First-principles data

bond-order (force field) gives wurtzite ZnTe in P63mc (+1% biaxial strain in the (11-20) plane) a volume of 27.7 Å³/atom. Experimentally, unstrained ZnTe (P63mc) has a volume of 27.59 Å³/atom (diffraction).

HSE gives cubic NbScO₄ in F4̄3m a volume of 28.2 Å³/atom.

SevenNet-0 (machine-learned potential) gives orthorhombic Ir₅Ta in Cmmm ((001) plane strained biaxially by -0.75%) a volume of 15.0 Å³/atom.

PET-MAD-S 1.6 (machine-learned potential) gives Mg2Cd2ZnSe5 in I-4m2 a volume of 26.5 Å³/atom.

GGA-PBEsol gives BaSrAg2S2Se in Cm a volume of 25.8 Å³/atom.

GGA-PBEsol gives tetragonal Ru₂SrGeAs in I4mm ((001) plane strained biaxially by +1%) a volume of 18.8 Å³/atom.

GGA-PBEsol predicts that beta-LiAl in Fd-3m (+2.25% biaxial strain in the (110) plane) has a volume of 16.4 Å³/atom.

Stillinger-Weber (force field) gives rhombohedral Cd₅Se₄Te in R3m a volume of 28.9 Å³/atom.

OFR2 gives cubic Ir₃Nb in Pm3̄m (uniaxial [111] strain of +1%) a volume of 14.8 Å³/atom. Experimentally, unstrained Ir3Nb (Pm-3m) has a volume of 14.75 Å³/atom (diffraction).

GGA-PBEsol gives GaSb ((110) plane strained biaxially by -3%) a volume of 27.4 Å³/atom.

DFT-LDA predicts that CrB-type YSi (uniaxial [100] strain of +1.6%) has a volume of 20.8 Å³/atom.

HSE gives monoclinic Zn₃LiRbO₄ in Cm a volume of 12.8 Å³/atom.

r²SCAN predicts that monoclinic VZrTa₁₀ in C2/m has a volume of 18.0 Å³/atom.

GGA-PBEsol predicts that Nb2TiAu2 in I4/mmm has a volume of 17.0 Å³/atom.

HSE gives BaZn2GaSi in I4mm a volume of 21.4 Å³/atom.

GGA-PBEsol gives 4H-Cu in P63/mmc a volume of 11.4 Å³/atom. Measurements on Cu (Fm-3m) find a volume of 11.81 Å³/atom (diffraction).